Calculated properties

Mo1 N1 W1 (R3m) / r2SCAN / V/N 12.1 Å^3/atom
alpha-PbO2-type TiO2, +3% biaxial strain in the (010) plane / PET-MAD-S 1.6 (machine-learned potential) / V/N 10.6 Å^3/atom [observed: unstrained TiO2 (P42/mnm): volume 10.41 Å³/atom (diffraction)]
Mo2 N3 W1 (P-6m2) / PBEsol / V/N 9.9 Å^3/atom
Ni1 Pd1 Si1 (P-62m) / PBE / V/N 12.8 Å^3/atom
ReAsF (P-6m2) / PBE+D3(BJ) / V/N 14.7 Å^3/atom
Ag1 F1 Lu1 P1 (R3m) / PET-MAD-S 1.6+D3(BJ) (machine-learned potential) / V/N 16.2 Å^3/atom
Ge1 O8 Zn7 (Cm) / LDA / V/N 10.2 Å^3/atom
N3 Nb1 Ta1 V1 (Pm), -1.2% biaxial strain in the (100) plane / r2SCAN / V/N 10.0 Å^3/atom
galena (PbS) (Fm-3m) / LDA / V/N 24.5 Å^3/atom [observed: volume 25.86 Å³/atom (120 K, diffraction)]
Al1 As1 Fe1 N1 (P3m1) / PBE (remark: not the ground state) / V/N 15.8 Å^3/atom
ordered Sn0.2Si0.8C (R3m), +1.6% uniaxial strain along [0001] / GFN1-xTB (tight binding) / V/N 11.8 Å^3/atom
Ag (Fm-3m) / PET-OMAD-S (machine-learned potential) / V/N 16.6 Å^3/atom [observed: volume 17.05 Å³/atom (293 K, diffraction)]